Calculated properties

Formula, Space group, Case, Theory, Remark, Result, observed
gadolinium iron germanide (Gd₃Fe₄Ge₄), #71, -, PBE+U, -, a 4.261 angstrom; b 6.713 angstrom; c-axis length 13.75 angstrom, -
Ti₄C₃N, #221, on the lattice of Hf4C3N, PBE, -, bulk modulus K 95 GPa, -
Zn₄GeSiO₈, #82, +1% uniaxial strain along [110], PW91, -, theoretical band gap 2.22 eV, -
intermetallic ScTaPb₂, #38, -, PW91, -, density of states within about 0.4 eV of the Fermi energy 0.740 states/eV per atom, -
barium rhenium hydride (Ba₃ReH₇), #194, -, HSE06@PBE, -, theoretical smallest valence-to-conduction band gap at the same k-point 1.389 eV, -
intermetallic PdFeZn₂, #123, -, PBE, -, theoretical density 8.892 g/cm³; average nearest-neighbour interatomic distance 2.632 angstrom; a 2.780 angstrom; c-axis length 7.080 angstrom; avg. NN distance at the Fe site (8 neighbors) 2.618 angstrom, -
rock-salt MgTe, -, -, PBE, -, theoretical density 4.735 g/cm³; average nearest-neighbour interatomic distance 2.986 angstrom; a 5.973 angstrom; avg. NN distance at the Mg site (2 neighbors) 2.986 angstrom, MgTe (phase not stated): density 3.86 g/cm³ (hexagonal)
vanadium aluminum oxide (V₂AlO₄), #141, -1% biaxial strain in the (001) plane, SevenNet-l3i5 (machine-learned potential), -, V/N 10.5 Å^3/atom, unstrained V2AlO4 (Fd-3m): volume 9.82 Å³/atom (diffraction)
dhcp Pd, -, +2% biaxial strain in the (0001) plane, PBE, -, min. optical phonon freq. at Γ (imag. as negative) 56.82 cm-1, -
CdHgSTe, #156, -1% biaxial strain in the (0001) plane, PBE0, "doubtful: the run may have ended in a false, metastable or unconverged electronic or spin state", theoretical smallest valence-to-conduction band gap at the same k-point 0.679 eV, -
HfWO4, P4/mmm, -, RPBE, -, theoretical band gap 0.00 eV, -
tin platinum sulfide (SnPt₂S₆), #162, +1% biaxial strain in the (0001) plane, PBE+D3(BJ), -, reciprocal of the direction-averaged inverse hole effective mass 0.700 m_0; total energy per atom referenced to zero strain 2.215 meV atom⁻¹; mean biaxial stress (tension positive) 1.782 GPa, -
LuNbP2I2, Pm, +4.5% biaxial strain in the (100) plane, PBE+D3(BJ), -, distance from I to its farthest first-shell neighbor 3.155 angstrom; strain perpendicular to the (100) plane -2.045 %, -
In2GaAl3N6, P3m1, at 10 GPa, PBE, doubtful, total (electronic + ionic) dielectric constant 10.1, -
MgW, Cmmm, -1.5% biaxial strain in the (001) plane, SCAN, -, density of states within about 0.2 eV of the Fermi energy 0.519 states/eV per atom; mean magnitude of the group velocity on the Fermi surface 5.597 10⁵ m/s; total energy per atom referenced to zero strain 10.39 meV atom⁻¹; mean biaxial stress (tension positive) -6.917 GPa, -
L12 Pt3In, Pm-3m, -, MACE-MPA-0 (machine-learned potential), -, Hill-averaged shear modulus G_H 59.25 GPa; Young's modulus (Voigt–Reuss–Hill average) 160.9 GPa; single-crystal elastic constant C11 243.3 GPa; single-crystal elastic constant C12 161.6 GPa; single-crystal elastic constant C44 75.99 GPa; VRH Poisson's ratio 0.358, -
Cd2HgSeTe2, I-4m2, -, Stillinger-Weber (force field), -, bulk modulus K 46 GPa, -
intermetallic MoCoAl₁₀, #148, +2.4% biaxial strain in the (0001) plane, LDA, -, V/N 14.8 Å^3/atom, -
La2CoSnO6, P4/mmm, at 3 GPa, PET-OMat-S (machine-learned potential), -, V/N 12.8 Å^3/atom, -
Tl₃AsS₃, #160, -, WC, -, reciprocal of the direction-averaged inverse hole effective mass 0.351 m_0, -
SnYSbTe4, -, "sheet, on the lattice of SnBiSbTe4", PBEsol, doubtful, valence band maximum below the vacuum level 5.85 eV, -
lithium vanadium selenide (LiV₃Se₆), #164, -, PBE, -, density of states within about 0.2 eV of the Fermi energy 0.551 states/eV per atom; spin polarisation in the vicinity of the Fermi level -2.19 %; largest on-site spin moment 0.974 μ_B, -
strontium calcium titanium oxide (SrCaTi₂O₆), #123, on the lattice of BaCaTi2O6, LAK, doubtful, reciprocal of the direction-averaged inverse hole effective mass 1.193 m_0, -
intermetallic Pt₄CuAl₁₀, #139, -1.2% uniaxial strain along [110], PBE, -, theoretical band gap 0.00 eV, -
MnB₂VO₆, #148, -, MACE-MPA-0 (machine-learned potential), -, Hill-averaged shear modulus G_H 57.28 GPa; Young's modulus (Voigt–Reuss–Hill average) 150.6 GPa; single-crystal elastic constant C11 276.3 GPa; single-crystal elastic constant C12 118.2 GPa; single-crystal elastic constant C13 75.39 GPa; single-crystal elastic constant C33 172.9 GPa, -
GeSi3, P3m1, -, GFN1-xTB (tight binding), -, V/N 22.6 Å^3/atom, -
SnSi₃CGe₃, #8, -, LDA, doubtful: it includes the strain energy of another functional's geometry, E_form 0.29 eV per atom, -
trigonal Li₂ZrF₆, -, -, r2SCAN, doubtful, reciprocal of the direction-averaged inverse hole effective mass 2.358 m_0, -
ordered CdSe₀.₅S₀.₅, #115, -0.75% biaxial strain in the (001) plane, PBE, without LO-TO splitting, highest optical phonon frequency at Γ 240 cm-1, -
Ti₂Pt₂S₇Se, #8, -, PBE, -, avg. NN distance at the Ti site (6 neighbors) 2.474 angstrom, -
InScAl2N4, Pm, on the lattice of InGaAl2N4, PBEsol, -, average nearest-neighbour interatomic distance 1.914 angstrom; avg. NN distance at the Sc site (4 neighbors) 2.056 angstrom, -
Ge₂PbSiN₄, #82, -, PBEsol, -, V/N 13.3 Å^3/atom, -